DFT results

Q: What does r²SCAN give for Cs₂I [P4₂/mnm]?
A: The enthalpy of formation is -1.12 eV atom⁻¹.

Task: estimate the r²SCAN result for Li₂Ni₂₃O₂₄ [P2/m].
Answer: incompressibility 206 GPa

Q: What does RPBE give for ScZrRuCu [P4/nmm] (compare: mixture)?
A: The GGA-RPBE atomic volume is 17.76 Å³ per atom and the RPBE formation energy is -0.415 eV atom⁻¹.

Q: What does the study of doping limits (r2SCAN+rVV10, against HSE06's band edges) give for Cu2GeTeSe2 [Cc]?
A: The p-type pinning energy relative to the VBM is -0.51 eV and the CBM energy minus n-type Fermi-level pinning energy is 0.28 eV.

Q: What does r2SCAN+rVV10 give for Sc₅AsS₄ [Immm]?
A: The enthalpy of formation is -2.05 eV atom⁻¹.

Task: estimate the r²SCAN result for LiP3H2 [Cc].
Answer: enthalpy of formation -0.22 eV atom⁻¹

Q: What does r²SCAN give for Fe₅Co₆Ga [Immm]?
A: The modulus of elasticity in shear is 117 GPa and the modulus of elasticity in tension is 295 GPa.

Q: What does r²SCAN give for Pb₃Ru₃O₁₁(110) [Pn3̄]?
A: The surface formation energy is 0.79 J m-2.

Q: What does HSE06 give for GaCr3O6 [R3]?
A: The maximum local moment m_max is 2.46 μ_B, the saturation magnetic polarisation Js is 0.36 T and the energy of the lowest non-ferromagnetic order relative to the ferromagnetic state is -35 meV per magnetic atom.

Q: What does r²SCAN give for B2 rhodium aluminide [Pm3̄m]?
A: The charge-current spin polarization Pj (majority spin positive) is 0.00 %, the lowest plasma frequency ωp along any direction is 4.98 eV, the plasma frequency maximized over polarization directions is 4.98 eV, the resistivity–MFP product is 17.3 10⁻¹⁶ Ω m², the minimum ρλ over the transport axes is 17.3 10⁻¹⁶ Ω m² and the ρ0λ along the worst transport axis is 17.3 10⁻¹⁶ Ω m².

Task: estimate the RPBE against the same mixture relaxed again result for Sc₁₈Hf₄Zn₄₁ [P3] (compare: mixture).
Answer: E_RPBE(compound) − E_RPBE(competing-phase mixture) 24 meV per atom

Task: estimate the r2SCAN+D4 result for LiBiO₂(OH)₂ [P2₁/c].
Answer: enthalpy of formation -1.26 eV atom⁻¹

Q: What does r²SCAN give for Y2CrO6 [Pnma]?
A: The V/N is 13.3 Å³ per atom.

Q: What does HSE06 give for Ba₃In₃Ge₂TaO₁₄ [P3]?
A: The magnetization M is 0.00 μB per atom.

Task: estimate the r²SCAN result for Ag₂Hg₂InV₃O₁₂ [Cc] (elements: metals).
Answer: minimum anti-site pair energy 0.17 eV

Task: estimate the r²SCAN result for K₄In₄Ta₅W₃O₂₄ [R3m] (remark: the magnetic order is undecided).
Answer: maximum local moment m_max 0.23 μ_B, saturation magnetic polarisation Js 0.04 T, spin polarization ratio at the Fermi energy (absolute value) 61 % and energy of the lowest non-ferromagnetic order relative to the ferromagnetic state 0.5 meV per magnetic atom

Q: What does r²SCAN give for a neutral Hf vacancy in ScHf3Pt4Ge4 [P-43m] (Hf-rich)?
A: The energy of formation is 4.43 eV.

Q: What does HSEsol give for PbIn₃₂Sn₈S₃₁ [P1]?
A: The calculated minimum direct band gap is 1.06 eV, the calculated band gap with SOC is 1.05 eV, the mass density is 5.10 g/cm^3 and the energy relative to competing phases is 24 meV per atom.

Task: estimate the HSE06 result for CaLaLuO₂F₄ [P3m1].
Answer: calculated minimum direct band gap 6.27 eV

Q: What does r2SCAN+U give for PdTiO₃ [R3̄]?
A: The mass density is 5.92 g/cm^3 and the energy relative to competing phases is 215 meV per atom.

Q: What does r²SCAN give for Hf₃CoSi₃(001) [C2/m]?
A: The work function is 3.95 eV.

Task: estimate the an optimally tuned hybrid (PBE-based) result for TaO(AsO₄) [Cmc2₁].
Answer: tuned short-range exact-exchange mixing parameter 24.3 % and spatial spread of the Wannier orbital on which the hybrid functional is tuned 1.10 Å²

Task: estimate the r2SCAN+U result for TiV₉O₁₀ [C2/c].
Answer: maximum local moment m_max 2.20 μ_B and saturation magnetic polarisation Js 0.06 T

Task: estimate the r2SCAN+rVV10 result for Rb₂Na [P6₃/mmc].
Answer: enthalpy of formation 0.06 eV atom⁻¹

Q: What does r²SCAN give for CsGa₄O(OH)₃F₈ [Cm]?
A: The magnetization M is 0.00 μB per atom.

Q: What does r²SCAN give for the (100) surface of Mg8Cd7PbSn16P32 [P-4]?
A: The surface formation energy is 0.80 J m-2.

Task: estimate the HSE06 result for SrCa₂Ti₂O₇ [Cmc2₁].
Answer: calculated energy band gap 3.68 eV

Q: What does DD-r2SCANH with spin-orbit coupling give for InB₃P₄ [I4̄2m]?
A: The calculated energy band gap is 1.24 eV.

Task: estimate the r²SCAN result for V₅NiRh₂(101) [P4̄m2].
Answer: surface formation energy 2.75 J m-2

Task: estimate the r²SCAN result for CsSc₂S₃ [P3̄m1].
Answer: mass density 3.85 g/cm^3, energy relative to competing phases 9 meV per atom, atomization energy per atom 4.95 eV atom⁻¹ and density of states at the Fermi level 0.31 per eV per atom

Task: estimate the HSE06 result for Cu₄Ga₃AlTe₈ [P4̄].
Answer: calculated band gap with SOC 1.27 eV
As measured, CuAl0.25Ga0.75Te2 (alloy, I-42d) has a band gap of 1.34 eV (nanostructure).

Task: estimate the r²SCAN result for RbBa₂La₁₈Cu₃₂Au₆ [R3̄m].
Answer: Φ (lowest-energy face, lowest-energy termination) 1.94 eV